Crystal	Space group	Method	Mean atomic volume [Å³ per atom]	observed
otavite (cadmium carbonate)	No. 167	PET-MAD-S 1.6 (machine-learned potential)	11.5	volume 11.39 Å³/atom (diffraction)
VWO5	No. 6	PBEsol	12.4	-
NiCu	No. 187	PBEsol	10.8	-
diphosphorus triselenide	No. 14	PET-OMAD-S+D3(BJ) (machine-learned potential)	20.8	-
LiTaO3	Cmcm	PBEsol	13.9	LiTaO3 (R3c): volume 10.57 Å³/atom (293 K, diffraction)
ordered SrSe0.5S0.5	No. 123	PBE	29.5	-
AlPb	No. 123	PBEsol	24.1	-
CrTiHfN3	No. 44	MACE-MPA-0 (machine-learned potential)	10.0	-